{"formula": "ordered Ga0.4Al0.6P", "sg": "Cm, monoclinic", "case": "(010) face, 5.8 Å thick film", "xc": "PBEsol", "computed energy band gap [eV]": 0.4}
{"formula": "WSeTe", "sg": "P-3m1, trigonal", "xc": "rev-vdW-DF2", "computed energy band gap [eV]": 0.6}
{"formula": "YAl5N6", "sg": "P2/m", "xc": "HSE06", "computed energy band gap [eV]": 3.1}
{"formula": "PbSi4Ge5", "sg": "I-4m2, tetragonal", "case": "(100) face, 8.1 Å thick film", "xc": "PBE", "computed energy band gap [eV]": 0.0}
{"formula": "ordered NiPt3Ge0.5Si1.5", "sg": "Pm, monoclinic", "xc": "PBEsol", "computed energy band gap [eV]": 0.0}
{"formula": "ordered KCl0.5I0.5", "sg": "R-3m, rhombohedral", "case": "(11-20) face, 6.8 Å thick film", "xc": "WC", "computed energy band gap [eV]": 3.9}
{"formula": "SnMgSSe", "sg": "R3m, rhombohedral", "case": "(11-20) face, 5.9 Å thick film", "xc": "HSE06@PBE", "computed energy band gap [eV]": 2.3}
{"formula": "SnSi2Ge3", "sg": "I-4m2, tetragonal", "xc": "HSE06@PBE", "computed energy band gap [eV]": 0.8}
{"formula": "SnSiGe2", "sg": "R3m", "case": "(11-20) surface, 6.3 Å film, hydrogen-capped", "xc": "PBE", "computed energy band gap [eV]": 1.2}
{"formula": "SrCaH4", "sg": "Pmn21", "xc": "optB88-vdW", "computed energy band gap [eV]": 3.1}
{"formula": "antifluorite Mg2Ge", "sg": "Fm-3m", "case": "(111) surface, 3.7 Å film", "experimental value": "bulk Mg2Ge (Fm-3m): band gap 0.57 eV", "xc": "HSE06@PBE", "computed energy band gap [eV]": 1.2}
{"formula": "Sn3HfSi2Ge2O16", "sg": "Pmm2, orthorhombic", "xc": "HSEsol", "computed energy band gap [eV]": 3.2}
{"formula": "Sc3GaB5Al3N12", "sg": "P31m, trigonal", "xc": "PBEsol", "computed energy band gap [eV]": 2.1}
{"formula": "ordered InAl0.5Ga0.5O3", "sg": "R3, rhombohedral", "xc": "PBE+D3(BJ)", "computed energy band gap [eV]": 2.0}
{"formula": "Mg2H2O3", "sg": "P-3m1, trigonal", "case": "ultrathin sheet, 1-layer slab", "xc": "HSE06@PBE", "computed energy band gap [eV]": 4.3}
{"formula": "Mo3S4Se2", "sg": "Cm, monoclinic", "xc": "HSE06@PBE", "computed energy band gap [eV]": 1.3}
{"formula": "BiNaSe2", "sg": "R3m, rhombohedral", "xc": "PBE", "computed energy band gap [eV]": 1.3}
{"formula": "2H-NbLiS2", "xc": "LDA", "computed energy band gap [eV]": 0.7}
{"formula": "HfSe", "case": "thin (11-20)-oriented layer, slab thickness of about 9 Å", "xc": "PBEsol", "computed energy band gap [eV]": 0.0}
{"formula": "Al4BSb2As3", "sg": "Imm2, orthorhombic", "xc": "PBEsol", "remark": "doubtful: the gap is so narrow that the bands may be crossed or inverted", "computed energy band gap [eV]": 0.1}
{"formula": "ordered SnS1.25Se0.75", "sg": "P3m1, trigonal", "case": "ultrathin sheet, thickness of 2 layers", "experimental value": "bulk SnS1.25Se0.75 (alloy, P-3m1): optical gap 1.71 eV (300 K, piezoreflectance)", "xc": "r²SCAN+rVV10", "computed energy band gap [eV]": 1.2}
{"formula": "w-InN", "case": "(11-20) face, 7.1 Å thick film", "experimental value": "bulk InN (P63mc): band gap 0.7 eV (photoluminescence)", "xc": "HSEsol", "computed energy band gap [eV]": 1.2}
{"formula": "SnAgLiSb2", "sg": "P-4m2, tetragonal", "xc": "r²SCAN", "computed energy band gap [eV]": 0.0}
{"formula": "VInO3", "sg": "Pnma, orthorhombic", "case": "(001) face, 10.4 Å thick film", "xc": "r²SCAN", "computed energy band gap [eV]": 0.0}
{"formula": "ordered Sn0.25Ge0.25Si0.5O2", "sg": "C2, monoclinic", "xc": "HSE06@PBE", "computed energy band gap [eV]": 5.3}